First-principles data

When CoAg [P-6m2] (-3% strain applied along the [11-20] axis) is calculated with EAM (force field), the average volume per atom is 14.1 Å³/atom.
We ran DFT-PBEsol on ZnHf2O5 [Cmcm] and found that its average volume per atom is 13.2 Å³/atom.
When K₂CuSb [Cmcm] (ε_biax = -1% in the (001) plane) is calculated with DFT-r2SCAN, the average volume per atom is 32.1 Å³/atom.
We ran PET-OMAD-S+D3(BJ) (machine-learned potential) on InGa3Al2N6 [Cm] and found that its average volume per atom is 11.5 Å³/atom.
When cubic GeSe is calculated with DFT-PBEsol, the average volume per atom is 21.5 Å³/atom. As measured, GeSe (Pnma) has a volume of 22.91 Å³/atom (diffraction).
We ran rev-vdW-DF2 on rock-salt GeC and found that its average volume per atom is 10.5 Å³/atom.
When ZrHfCN [Cm] is calculated with DFT-PBE, the average volume per atom is 12.4 Å³/atom.
When Au₄InBi [P-6m2] (under 8 GPa) is calculated with DFT-PBE, the average volume per atom is 19.8 Å³/atom.